DFT results

- rock-salt LaP (Fm-3m): DFT (PBEsol) (remark: without LO-TO splitting) highest-frequency Γ mode without LO–TO splitting 172 cm^-1
- wurtzite GaN (P63mc), +1.5% uniaxial strain along [11-20], other dimensions held: PET-OMat-S (machine-learned potential) (remark: without LO-TO splitting) highest-frequency Γ mode without LO–TO splitting 661 cm^-1; vs experiment: unstrained GaN (P63mc): highest zone-centre phonon = 692 cm⁻¹ (300 K, inelastic x-ray scattering)
- ScInAl₂O₆ (R3, no. 146): MACE-MPA-0 (machine-learned potential) (remark: without LO-TO splitting) highest-frequency Γ mode without LO–TO splitting 669 cm^-1
- RbAgCl₂ (P4/mmm, no. 123): DFT (PBEsol) (remark: without LO-TO splitting) highest-frequency Γ mode without LO–TO splitting 233 cm^-1
- NaCl (P63/mmc): PET-OMat-S (machine-learned potential) (remark: without LO-TO splitting) highest-frequency Γ mode without LO–TO splitting 180 cm^-1; vs experiment: NaCl (Fm-3m): highest zone-centre phonon = 164 cm⁻¹ (film, far-infrared transmission)
- WMoS2Se2, sheet: Stillinger-Weber (force field) (remark: without LO-TO splitting) highest-frequency Γ mode without LO–TO splitting 487 cm^-1
- Ru₂PtNi₉ (P4/mmm, no. 123): PET-OMat-S (machine-learned potential) (remark: without LO-TO splitting) highest-frequency Γ mode without LO–TO splitting 256 cm^-1
- Sc₃Ta₂ (P3m1, no. 156): PET-OMAD-S (machine-learned potential) (remark: without LO-TO splitting) highest-frequency Γ mode without LO–TO splitting 200 cm^-1
- aluminum diboride (P6/mmm, no. 191): DFT (PBE) (remark: without LO-TO splitting) highest-frequency Γ mode without LO–TO splitting 976 cm^-1; vs experiment: highest zone-centre phonon = 980 cm⁻¹ (hexagonal AlB2-type, Raman scattering)
- stannous fluoride (P4₂/mnm, no. 136): DFT (PBEsol) (remark: without LO-TO splitting) highest-frequency Γ mode without LO–TO splitting 349 cm^-1
- CuZn₃O₄ (C2/m, no. 12): SevenNet-l3i5 (machine-learned potential) (remark: without LO-TO splitting) highest-frequency Γ mode without LO–TO splitting 506 cm^-1
- GaAlNSb (R3m): DFT (PBE) (remark: without LO-TO splitting) highest-frequency Γ mode without LO–TO splitting 594 cm^-1
- rutile (titanium dioxide), pressurized to 4.5 GPa: DFT (PBE) (remark: without LO-TO splitting) highest-frequency Γ mode without LO–TO splitting 794 cm^-1; vs experiment: TiO2 (P42/mnm) at ambient pressure: highest zone-centre phonon = 828 cm⁻¹ (300 K, polarised Raman)
- K₃Cl₂Br (I4/mmm, no. 139): PET-OMAD-S (machine-learned potential) (remark: without LO-TO splitting) highest-frequency Γ mode without LO–TO splitting 140 cm^-1
- cubic rhenium trioxide, +2% axial strain in the [001] direction: MACE-MPA-0 (machine-learned potential) (remark: without LO-TO splitting) highest-frequency Γ mode without LO–TO splitting 691 cm^-1
- CaPt₃O₆ (Cmmm, no. 65): MACE-MPA-0 (machine-learned potential) (remark: without LO-TO splitting) highest-frequency Γ mode without LO–TO splitting 578 cm^-1
- gamma-gallium selenide (R3m, no. 160), (0001) in-plane biaxial strain of +2.4%: rev-vdW-DF2 (remark: without LO-TO splitting) highest-frequency Γ mode without LO–TO splitting 287 cm^-1; vs experiment: unstrained GaSe (γ, R3m): highest zone-centre phonon = 307.4 cm⁻¹ (single crystal, 298 K, A1 mode, Raman scattering)
- Y₂InN₃ (P-3m1, no. 164), constrained to the Sc₂InN₃ lattice: DFT (PBE) (remark: without LO-TO splitting) highest-frequency Γ mode without LO–TO splitting 659 cm^-1
- Ge2SSe, sheet, +1.2% biaxial strain in its plane: PET-MAD-S 1.6 (machine-learned potential) (remark: doubtful: it relaxed to a cell whose proportions differ from the given one's by over 8%; without LO-TO splitting) highest-frequency Γ mode without LO–TO splitting 322 cm^-1
- ordered Sn₀.₅Ge₀.₅O₂ (I-4m2, no. 119), +1.2% axial strain in the [001] direction: PET-OMAD-S (machine-learned potential) (remark: without LO-TO splitting) highest-frequency Γ mode without LO–TO splitting 787 cm^-1
- In2GaBi3 (Imm2): DFT (PBEsol) (remark: without LO-TO splitting) highest-frequency Γ mode without LO–TO splitting 170 cm^-1
- SnGeC14 (Amm2): SevenNet-0 (machine-learned potential) (remark: without LO-TO splitting) highest-frequency Γ mode without LO–TO splitting 1068 cm^-1
- BiVO₂Se₂ (Cmmm, no. 65): MACE-MPA-0 (machine-learned potential) (remark: without LO-TO splitting) highest-frequency Γ mode without LO–TO splitting 604 cm^-1
- ordered Cd₀.₂₅Zn₀.₇₅S₀.₇₅Se₀.₂₅ (R3m, no. 160), ε = -1.5% along [0001], all other strain components zero: DFT (PBEsol) (remark: without LO-TO splitting) highest-frequency Γ mode without LO–TO splitting 312 cm^-1
- Sr₃PSb (Pmm2, no. 25): PET-OMAD-S (machine-learned potential) (remark: without LO-TO splitting) highest-frequency Γ mode without LO–TO splitting 230 cm^-1
- rhombohedral barium titanate (R3m, no. 160): rigid-ion Morse (force field) (remark: doubtful; without LO-TO splitting) highest-frequency Γ mode without LO–TO splitting 644 cm^-1; vs experiment: highest zone-centre phonon = 522 cm⁻¹ (single crystal, Raman scattering)
- In₂AlAs₂Sb (P3m1, no. 156): SevenNet-0 (machine-learned potential) (remark: without LO-TO splitting) highest-frequency Γ mode without LO–TO splitting 306 cm^-1
- bismuth monotelluride (Fm-3m, no. 225): DFT-LDA (remark: without LO-TO splitting) highest-frequency Γ mode without LO–TO splitting 101 cm^-1; vs experiment: BiTe (P-3m1): highest zone-centre phonon = 128 cm⁻¹ (film, Raman at room temperature)
- TaS2, sheet, -1.6% biaxial strain in its plane: CHGNet 0.3.0 (machine-learned potential) (remark: without LO-TO splitting) highest-frequency Γ mode without LO–TO splitting 313 cm^-1
- rock-salt LiBr (Fm-3m), +1.8% shear strain between [001] and [110]: PET-OMat-S (machine-learned potential) (remark: without LO-TO splitting) highest-frequency Γ mode without LO–TO splitting 144 cm^-1; vs experiment: LiBr (Fm-3m): highest zone-centre phonon = 171 cm⁻¹ (film, 295 K, far-infrared transmission minimum)
- TaSi₃C₂Ge₂ (P3m1, no. 156): GFN1-xTB (tight binding) (remark: without LO-TO splitting) highest-frequency Γ mode without LO–TO splitting 870 cm^-1
- HfGeSi2O8 (C2/m): DFT (PBEsol) (remark: without LO-TO splitting) highest-frequency Γ mode without LO–TO splitting 862 cm^-1